Calculated properties

Crystal	Symmetry	System	Theory	Remark	Result	expt.
triclinic C2 I1 N1 O1	P-1	-	rVV10	-	frequency of the lowest Γ-point optical mode (negative values denote imaginary frequencies) 33.97 cm^-1	-
Y3Ni2Au	P4/mmm	-	HISS	-	computed electronic band gap 0.00 eV	-
rutile TaO2	-	-	r2SCAN	-	frequency of the lowest Γ-point optical mode (negative values denote imaginary frequencies) 92.52 cm^-1	-
Ga3AlAs4	Cm	on the lattice of Ga3AlP4	PBEsol	-	frequency of the lowest Γ-point optical mode (negative values denote imaginary frequencies) 23.32 cm^-1	-
tetragonal Ge1 Hf1 Si3 W1	P4mm	-	r2SCAN	-	ab-plane electron-phonon resistivity at room temperature 15.55 μΩ cm; phonon-limited resistivity along the c axis at room temperature 31.89 μΩ cm; λ_e-ph 0.423; mean free path l_e of conduction electrons at room temperature 11.00 nm	-
rhombohedral TaNb4 intermetallic	R-3m	-	r2SCAN	-	D(E) averaged from about 0.2 eV below to about 0.2 eV above E_F 1.343 states/eV per atom	-
dehydroxylated pyrophyllite (Al2Si4O11)	P-1	+2.25% biaxial strain in the (001) plane, other dimensions held	PBEsol+D3(BJ)	-	computed electronic band gap 4.17 eV	-
tetragonal Cu1 F1 Se1 Sr1	P4/nmm	-	HISS	-	volume per atom 18.3 Å^3/atom	volume = 18.25 Å³/atom (diffraction)
cubic CoNi7 intermetallic	Fm-3m	-	r2SCAN	without LO-TO splitting	highest Γ-point phonon frequency 304 cm^-1	-
tetragonal Ni4Zn3Al intermetallic	I4/mmm	at 5 GPa	HSE03	-	volume per atom 11.5 Å^3/atom	-
cubic Ba4Au intermetallic	Pm-3m	-	vdW-DF-C09	-	frequency of the lowest Γ-point optical mode (negative values denote imaginary frequencies) 30.69 cm^-1	-
tetragonal Bi1 Cu1 O1 Se1	P4/nmm	at 12 GPa	r2SCAN	-	computed E_g^dir 1.168 eV	-
hexagonal C2 Ga1 P1 Ti4	P-6m2	-	PBEsol	-	frequency of the lowest Γ-point optical mode (negative values denote imaginary frequencies) 107.8 cm^-1; ab-plane electron-phonon resistivity at room temperature 19.93 μΩ cm; phonon-limited resistivity along the c axis at room temperature 42.14 μΩ cm; λ_e-ph 0.377; mean free path l_e of conduction electrons at room temperature 5.663 nm	-
cubic Laves phase YIr2	-	-	r2SCAN	-	D(E) averaged from about 0.2 eV below to about 0.2 eV above E_F 0.627 states/eV per atom	-
trigonal S1 Te2 Zn3	P3m1	-	PET-OMat-S (machine-learned potential)	-	E_f -0.53 eV per atom	-
triclinic Ge1 N8 Sn3 Zn4	P1	-	PET-MAD-S 1.6 (machine-learned potential)	-	aggregate shear-wave velocity V_S 3.430 km s⁻¹; Debye temperature from elastic constants 485.3 K	-
ZnCu3O4	Pmm2	-	r2SCAN	doubtful: it includes the strain energy of another functional's geometry	E_f -0.85 eV per atom	-
ZrInZn2	I-4m2	-	r2SCAN	-	ab-plane ρ × λ 10.46 10⁻¹⁶ Ω m²; bulk resistivity × MFP, c direction 7.479 10⁻¹⁶ Ω m²	-
CaTlSbBr2Cl4	C2	+3% uniaxial strain along [001]	r2SCAN	-	ΔE vs. the undeformed cell 0.835 meV/atom; applied uniaxial stress (σ > 0 for tension) 0.258 GPa	-
NaSnAs	R3m	-	MACE-MPA-0 (machine-learned potential)	-	E_f -0.34 eV per atom	-
PtPd2	I4/mmm	-	r2SCAN	-	elastic stiffness c13 191.6 GPa; elastic stiffness c33 251.4 GPa; elastic stiffness c44 64.44 GPa; ν_H 0.390; longitudinal sound velocity v_l (polycrystalline) 4.342 km s⁻¹; aggregate shear-wave velocity V_S 1.842 km s⁻¹	-
hexagonal AgCu intermetallic	P63/mmc	-	LDA	doubtful: the cell is unstable against strain in DFT	elastic stiffness c11 105.9 GPa; elastic stiffness c12 150.1 GPa; elastic stiffness c13 90.65 GPa; elastic stiffness c33 174.3 GPa; elastic stiffness c44 43.64 GPa	-
tetragonal LaAu5 intermetallic	P4/mmm	-	r2SCAN	-	E_f -0.37 eV per atom	-
cubic MgTiPd2 intermetallic	Fm-3m	-	rVV10	-	E_f -0.59 eV per atom	-
La2Cu2Sn	Cmmm	-	HISS	-	D(E) averaged from about 0.2 eV below to about 0.2 eV above E_F 0.629 states/eV per atom	-
SrGa2O4	Pnma	-	r2SCAN+D3(BJ)-ATM	-	E_f -2.41 eV per atom	-
tetragonal copper molybdenum arsenide Cu3MoAs2	P-4m2	-	PET-OMat-S (machine-learned potential)	-	frequency of the lowest Γ-point optical mode (negative values denote imaginary frequencies) 59.55 cm^-1	-
monoclinic Ag2 C3 Cu1 N3 S2 Se1	Cm	-	r2SCAN+D4	-	conduction-band effective mass 0.54 mₑ	-
monoclinic Cu2 Ge1 Mg1 Se3 Te1	Cm	-	HSE06	-	formation energy referenced to the I-42m phases of MgCu2GeSe4 and MgCu2GeTe4 10.51 meV/atom	-
monoclinic I1 S1 Sb1	C2/m	-	MACE-MPA-0+D3(BJ) (machine-learned potential)	without LO-TO splitting	highest Γ-point phonon frequency 307 cm^-1	-
hexagonal Ge2 P1 W6	P-62m	-	vdW-DF-cx	-	D(E) averaged from about 0.2 eV below to about 0.2 eV above E_F 0.774 states/eV per atom	-
monoclinic Cs1 H2 K1 S2	Pm	+1% biaxial strain in the (100) plane	HISS	-	computed electronic band gap 4.57 eV	-